Crystal; Space group; System; experiment; Method; Remark; Result
InAl2Sb3; P3m1; +1.5% uniaxial strain along [1-100], other dimensions held; -; DFT-PBE; without LO-TO splitting; maximum zone-center phonon frequency (no LO-TO splitting) 305 1/cm
Fe2Pt3Ni3; Pmm2; -; -; DFT-PBEsol; doubtful; DOS near EF (about ±0.2 eV) 0.784 states/eV per atom
CeH3O3; P63/m; -; -; LAK; -; maximum spin magnetic moment on a single atom 1.000 μB
VO2; I41/a; on the lattice of NbO2; -; DFT-PBE; -; "mean nearest-neighbor separation 1.802 Å; average V-site bond length (6 nearest neighbors) 2.060 Å"
H2PbAlO2F3; P-1; +2.4% biaxial strain in the (001) plane; -; HSE06@PBE; -; theoretical minimum direct band gap 6.096 eV
MgSnO2; P4mm; at 2 GPa; -; PBE+D3(BJ); -; reciprocal of the direction-averaged inverse hole effective mass 0.906 m_0
GaS; -; ultrathin sheet, isotropic in-plane strain of +1.2%; -; DFT-PBE; -; "strain energy 2.113 meV/atom; mean normal membrane stress (tension positive) 1.115 N/m"
delta′-NbN; P63/mmc; ε_[1-100] = +1.6%, uniaxial; unstrained NbN (P63/mmc): volume = 10.55 Å³/atom (diffraction); DFT-r2SCAN; -; mean atomic volume 10.9 Å^3/atom
Sn2Si6C7Ge; P3m1; (0001) biaxial strain, ε = +1.6%; -; DFT-PBE; doubtful; strain energy 6.538 meV/atom
TlGaSSe; -; ultrathin sheet; -; DFT (LDA); -; theoretical band gap Eg 1.37 eV
rock-salt PbSe; Fm-3m; +2% biaxial strain in the (001) plane; -; PET-MAD-S 1.6 (machine-learned potential); -; "strain energy 8.529 meV/atom; average in-plane normal stress (+ tensile, − compressive) 2.167 GPa"
CuFeSe2; R-3m; initial space group C2/m; -; PW91; -; "DOS near EF (about ±0.2 eV) 0.797 states/eV per atom; Fermi-surface average of vF 3.444 10⁵ m/s; spin polarization ratio near the Fermi energy -28.31 %; maximum spin magnetic moment on a single atom 2.446 μB"
Ta2Nb2As4SbP3; Cm; biaxially strained by -1.5% in the (010) plane, cell otherwise fixed; -; SevenNet-l3i5 (machine-learned potential); -; "strain energy 8.644 meV/atom; average in-plane normal stress (+ tensile, − compressive) -5.321 GPa"
ZrSi3; I4/mmm; -; -; PET-MAD-S 1.6 (machine-learned potential); -; mean atomic volume 15.4 Å^3/atom
Na2Li2V5O12; P-3; -; -; PBE+U; -; maximum spin magnetic moment on a single atom 1.730 μB
Ag2CuSn; P21/m; uniaxial [001] strain of +1%, laterally clamped; -; LDA (VWN); -; theoretical band gap Eg 0.00 eV